CrSbTe₃ (space group Pnma) / r2SCAN+rVV10 / volume per atom: 29.2 Å³ per atom
Sc₂Na₃SbSe₆ (space group C2/m) / r2SCAN / volume per atom: 24.0 Å³ per atom
ErCaTlBr₆ (space group P3̄1c) / r2SCAN+rVV10 / volume per atom: 35.3 Å³ per atom
HgAg₃Cl₆ (space group P2₁/c) / r2SCAN+rVV10 / volume per atom: 22.8 Å³ per atom
Ni₄La₃P₄ (space group Immm) / r2SCAN / volume per atom: 17.3 Å³ per atom
NbC2H6SeCl5 (space group Cmc21) / r2SCAN+rVV10 / volume per atom: 16.9 Å³ per atom; vs measured: volume 17.16 Å³/atom (120 K, diffraction)
Ba3Cu2O4F2 (space group I4/mmm) / r2SCAN+U / volume per atom: 15.7 Å³ per atom
Al₂ZnMo (space group I4/mmm) / r2SCAN / volume per atom: 14.6 Å³ per atom
W2Co3Pt4 (space group C2/m) / r2SCAN / volume per atom: 13.9 Å³ per atom
V5Pt (space group C2/m) / r2SCAN / volume per atom: 13.4 Å³ per atom
Al₄Ti₈CO₃ (space group P3̄m1) / r2SCAN / volume per atom: 13.1 Å³ per atom
Ga₂Pd₇Ca₃ (space group R3̄m) / r2SCAN / volume per atom: 18.4 Å³ per atom
Au₂Ag₃Pd₃ (space group Pmmm) / r2SCAN / volume per atom: 16.4 Å³ per atom
Pa₂CuLiS₅ (space group Cmc2₁) / r2SCAN / volume per atom: 18.8 Å³ per atom
La₄Pb₂I₃ (space group P3̄m1) / r2SCAN+rVV10 / volume per atom: 38.3 Å³ per atom
HfPt7Ge2 (space group I4/mmm) / r2SCAN / volume per atom: 16.4 Å³ per atom
PtZr₂Ge₂ (space group C2/m) / r2SCAN / volume per atom: 18.1 Å³ per atom
Sc4PdAu3 (space group Pmmm) / r2SCAN / volume per atom: 19.0 Å³ per atom
SnBaS₃ (space group Cmcm) / r2SCAN+rVV10 / volume per atom: 24.4 Å³ per atom
AlRe₂ (space group I4/mmm) / r2SCAN / volume per atom: 14.2 Å³ per atom
ZnBrF (space group P2₁/c) / r2SCAN+rVV10 / volume per atom: 23.6 Å³ per atom
AuPdMgSc (space group F4̄3m) / r2SCAN / volume per atom: 17.6 Å³ per atom
CsRbNa2I4 (space group P2/m) / r2SCAN+rVV10 / volume per atom: 41.7 Å³ per atom
Sr2Ni3CuSn4 (space group P-4m2) / r2SCAN / volume per atom: 21.0 Å³ per atom